Q: What does HSE06 give for Hf2Sn2O in P-3m1, No. 164?
A: The computed band gap is 0.00 eV.

Q: What does r2SCAN give for Cu2GeSTe2 in Imm2 (+3% uniaxial strain along [001])?
A: The computed band gap is 0.00 eV.

Q: What does r2SCAN give for cesium aluminum hydride in F-43m, No. 216?
A: The computed band gap is 5.00 eV.

Q: What does PBEsol give for GaAlBP3 in Imm2 (on the lattice of GaAlBAs3)?
A: The computed band gap is 0.92 eV.

Q: What does LDA give for RbK3Na2As2 in P3m1 (-3% uniaxial strain along [11-20]) (remark: doubtful: the gap is so narrow that the bands may be crossed or inverted)?
A: The computed band gap is 0.02 eV.

Q: What does PBEsol+DMFT give for MnHgCl2 in C2/m, No. 12 ((010) biaxial strain, ε = +0.8%)?
A: The computed band gap is 1.91 eV.

In the lab, Nb3Sb (Pm-3n) shows a band gap of 0 eV (A15, a metal, no gap).
Q: What does rSCAN give for Nb3Sb in Pm-3n?
A: The computed band gap is 0.00 eV.

Q: What does optB86b-vdW give for TaNbRu4Pt2 in I4/mmm, No. 139?
A: The computed band gap is 0.00 eV.

Q: What does PBEsol give for ordered ZnSe0.25Te0.75 in P3m1, No. 156?
A: The computed band gap is 0.61 eV.

Q: What does MN12-L give for Rh5Pt in P4/mmm?
A: The computed band gap is 0.00 eV.

Q: What does HISS give for MgCdSi2P4 in I-4, No. 82?
A: The computed band gap is 2.39 eV.

Task: estimate the HSE12s result for IrPdCuGa in F-43m, No. 216 (at 10 gigapascals).
Answer: computed band gap 0.00 eV

Q: What does SG4 give for RbKSr2Sb2 in P4mm, No. 99?
A: The computed band gap is 1.06 eV.

Q: What does rSCAN give for Al2BP3 in P3m1, No. 156 (ε = +3% along [0001], all other strain components zero)?
A: The computed band gap is 1.25 eV.

Q: What does HISS give for SrPbTe2 in R-3m?
A: The computed band gap is 2.34 eV.

Q: What does HSE12+SOC give for Mg2YN in R-3m, No. 166?
A: The computed band gap is 0.00 eV.

Q: What does r2SCAN give for Mg5SSe4 in Immm (+3.6% uniaxial strain along [010], other dimensions held)?
A: The computed band gap is 2.38 eV.

Measurements on YVO4 (I41/amd) find a band gap of 3.5 eV (host of activated phosphor).
Q: What does TPSSh give for yttrium orthovanadate in I41/amd, No. 141?
A: The computed band gap is 3.92 eV.

Task: estimate the HSE06 result for Cd4ZnS4Se in R3m, No. 160.
Answer: computed band gap 2.13 eV

Task: estimate the PBEsol+D3(BJ) result for Ba4CaTe5 in I4/mmm (+0.8% biaxial strain in the (110) plane).
Answer: computed band gap 1.44 eV

Q: What does MS-B86bl give for LaTiPt2Ge2 in P-3m1?
A: The computed band gap is 0.00 eV.

As measured, unstrained RuSi (P213) has a band gap of 0.26 eV (electrical transport).
Task: estimate the HSE06 result for CsCl-type ruthenium monosilicide ([111] axis strained uniaxially by -1.2%).
Answer: computed band gap 0.00 eV

Q: What does HSE06 give for Ba2Ir2CoRhB4 in C222, No. 21?
A: The computed band gap is 0.00 eV.

Task: estimate the LDA result for MnAlTe in F-43m, No. 216 (remark: not the ground state).
Answer: computed band gap 0.00 eV